C12H8FeN10 (C2/m): theory against experiment

Volume
- calculated, r2SCAN+rVV10: 11.07 Å³/atom
- expt.: 12.51 Å³/atom (293 K, diffraction)